[DFT (PBEsol)] V4CAs3 (space group No. 194): magnetic moment = 0.00 Bohr magnetons per atom
[r2SCAN+rVV10] InBi3 (space group No. 229): formation energy per atom = 0.04 eV/atom
[r2SCAN meta-GGA] AlB2-type ZrB2 (space group No. 191), (11-22) surface plane: surface energy per unit area = 3.07 J/m²
[r2SCAN+U] La2Cu2O5 (space group No. 62): volume per atom = 13.3 Å3/atom [observed: La2Cu2O5 (Pbam): volume 12.53 Å³/atom (diffraction)]
[r2SCAN meta-GGA] Mg3B4O (space group No. 166), (0001) surface plane: surface energy per unit area = 2.17 J/m²
[r2SCAN meta-GGA] Li3Ba2NbN4 (space group No. 15): calculated smallest direct band-gap energy E_g,dir = 2.93 eV, calculated E_g (with SOC) = 2.82 eV
[HSE06 hybrid DFT] Ga2GeB2O8 (space group P21/c): calculated smallest direct band-gap energy E_g,dir = 5.89 eV
[HSE06 hybrid DFT] CuWMoO7 (space group No. 5): calculated band-gap energy = 2.79 eV
[r2SCAN+rVV10] Ba2AuAs (space group No. 225): magnetic moment = 0.00 Bohr magnetons per atom
[MPB, on r2SCAN with the gap of HSE06] ScIn3S6 (space group No. 146): minimum pitch between two waveguides at 1310 nm = 1189 nm
[r2SCAN+rVV10] CuCrS2 (space group No. 186): frequency of the lowest-lying optic mode at the zone centre = 51 cm^-1
[r2SCAN meta-GGA] Sc2FeCu (space group No. 225): formation energy per atom = -0.05 eV/atom
[r2SCAN+D4] 2H-VTe2 (space group No. 194): volume per atom = 26.4 Å3/atom [observed: VTe2 (C2/m): volume 24.47 Å³/atom (diffraction)]
[r2SCAN+U] NiPtO3 (space group No. 33) (remark: without scattering by spins): κ_ph,a (300 K, r2SCAN+U BTE) = 29.03 W m-1 K-1, κ_lat,b (300 K, BTE, r²SCAN+U) = 27.69 W m-1 K-1, c-axis lattice thermal conductivity at 300 K from the Boltzmann transport equation with r2SCAN+U = 25.43 W m-1 K-1, phonon thermal conductivity κ_ph in the direction where it is highest, from the Boltzmann equation with r2SCAN+U at 300 K = 29.03 W m-1 K-1, directionally averaged isotopically pure lattice thermal conductivity κ_lat at 300 K from the Boltzmann transport equation with r²SCAN+U = 27.77 W m-1 K-1
[r2SCAN+rVV10] Ge2SiTe3 (space group No. 156): elastic shear modulus = 32 GPa, tensile modulus = 75 GPa
[r2SCAN+rVV10] Cu2ZnGaSi2P3S3 (space group P2): volumetric mass density = 3.86 g/cm³, energy above the convex hull of competing phases = 10 meV per atom, cohesion energy = 4.07 eV/atom
[r2SCAN+rVV10] ordered Sn0.5Ge0.5Se0.5S0.5 (space group No. 26): largest principal value of the r2SCAN BTE lattice thermal conductivity tensor at 300 K = 3.33 W m-1 K-1
[the Boltzmann equation for a metal (r2SCAN, scaled by Ziman's formula, with PBEsol's spin-orbit correction)] Pt4TeSe4 (space group No. 164), spin-orbit: if heavy: phonon-limited resistivity at 77 K from the Ziman formula (r2SCAN, including any spin-orbit correction) = 10.28 μΩ-cm
[r2SCAN+D4] TeO2 (space group P212121): volume per atom = 15.4 Å3/atom [observed: volume 15.23 Å³/atom (diffraction)]
[r2SCAN meta-GGA] Co3AlO6 (space group R-3): elastic shear modulus = 164 GPa, tensile modulus = 411 GPa
[HSEsol, of the electrons alone, at long wavelengths] ordered TcGa0.5Al0.5Si (space group No. 5): birefringence magnitude = 0.840, optical refractive index = 4.541
[r2SCAN meta-GGA] ordered CoFe2Te0.5Se2.5 (space group No. 25): bulk modulus = 18 GPa
[r2SCAN+rVV10] K2HfWO6 (space group No. 225): calculated band-gap energy = 2.48 eV
[Meep, on r2SCAN+rVV10] Ag3GeS4 (space group No. 121): wire-grid polarizer extinction ratio at 193 nm = 37.4 dB, transmission of the wire grid at 193 nm = 26 %
[r2SCAN meta-GGA] C15 YFe2 (space group No. 227): volume per atom = 16.6 Å3/atom
[r2SCAN+rVV10] 1T'''-MoS2: volume per atom = 18.4 Å3/atom [observed: MoS2 (R3m): volume 17.68 Å³/atom (diffraction)]
[r2SCAN+rVV10] Bi2HfO4S (space group No. 7): volumetric mass density = 9.42 g/cm³, energy above the convex hull of competing phases = 33 meV per atom, cohesion energy = 5.39 eV/atom
[r2SCAN meta-GGA] Cr2Rh4Ga7 (space group R-3m): bulk modulus = 156 GPa
[r2SCAN meta-GGA] LiAlSiS4 (space group No. 7): R(58.4 nm) from TDDFT = 8.8 %, R(30.4 nm) from TDDFT = 0.20 %, absorption length at 58.4 nm (TDDFT) = 21.9 nm, absorption length at 30.4 nm (TDDFT) = 391.6 nm
[r2SCAN+U] SrSmFeO4 (space group No. 39): formation energy per atom = -2.90 eV/atom
[r2SCAN meta-GGA] Si2ON2 (space group No. 44): bulk modulus = 125 GPa
[r2SCAN meta-GGA] WTe2O7 (space group Pmn21): high-frequency dielectric constant ε_∞ = 4.23